| Compound | Symmetry | System | Theory | Remark | Heat of formation [eV/atom] | measured |
|---|---|---|---|---|---|---|
| intermetallic PtNi2 | Cmcm, no. 63 | - | r2SCAN | - | -0.10 | - |
| Cd3HgSeTe3 | Cm | - | r2SCAN+rVV10 | - | -0.45 | - |
| Mg3SnSe4 (magnesium tin selenide) | I-42m, no. 121 | - | r2SCAN | - | -1.09 | - |
| Ti3Nb2Ru5 | P2/m | - | HSE06 | doubtful: it includes the strain energy of another functional's geometry | -0.74 | - |
| Ga7Te10 | R32 | - | r2SCAN | - | -0.41 | formation enthalpy -958 kJ/mol (relying on a tabulated enthalpy of Ga₂Te₃, at 298 K, by the electromotive force method) |
| Pb8S3Se3Te2 | P2/m, no. 10 | - | LDA | doubtful: it includes the strain energy of another functional's geometry | -0.45 | - |
| B4C4Li3Na | P-6m2, no. 187 | - | LAK | - | -0.35 | - |
| HfSe5 | Cmcm | sheet, 1 layer | rev-vdW-DF2 | - | -0.61 | - |
| Pt3ZnPb2 | Cmcm | - | r2SCAN | - | -0.34 | - |
| Mg3Y3PtSi2 (magnesium yttrium platinum silicide) | P-62m, no. 189 | - | r2SCAN+SOC | - | -0.84 | - |
| intermetallic Ta3W4Mo2 | P-3m1, no. 164 | - | SCAN+rVV10 | doubtful: it includes the strain energy of another functional's geometry | -0.08 | - |
| C3SiW4 | P6_3/mmc, no. 194 | - | LDA | - | 0.14 | - |
| intermetallic Sc2Pt5Zn | Pbam, no. 55 | - | OFR2 | doubtful: it includes the strain energy of another functional's geometry | -1.08 | - |
| AlFrPo2 | C2/c, no. 15 | - | r2SCAN | - | -0.77 | - |
| intermetallic BaSrPt2Ga2 | P-3m1, no. 164 | - | r2SCAN+SOC | doubtful: it includes the strain energy of another functional's geometry | -0.85 | - |
| intermetallic Ti3Pt2Ni | P2_1/m, no. 11 | - | MACE-MPA-0 (machine-learned potential) | - | -0.74 | - |
| HfTiNiSi2 (hafnium titanium nickel silicide) | Pmc2_1, no. 26 | - | MS-B86bl | - | -0.73 | - |
| intermetallic La2Pd4Zn3Hg | C222, no. 21 | - | BEEF-vdW | - | -0.57 | - |
| intermetallic ScZr2Al3 | Imma, no. 74 | - | PBEsol | - | -0.46 | - |
| MgCuZn2Se4 (magnesium copper zinc selenide) | I-42m, no. 121 | - | PET-OMat-S (machine-learned potential) | - | -0.64 | - |
| strontium orthogermanate (Sr2GeO4) | Fddd, no. 70 | - | r2SCAN+D3(BJ) | doubtful: it includes the strain energy of another functional's geometry | -2.78 | - |
| TiCoSi (titanium cobalt silicide) | Pnma, no. 62 | - | r2SCAN+rVV10 | doubtful: it includes the strain energy of another functional's geometry | -0.79 | - |
| Pb2SeTe | Pmmm, no. 47 | - | r2SCAN+rVV10 | - | -0.57 | - |
| MnFeS3 | P21/m | - | r2SCAN | doubtful | -0.64 | - |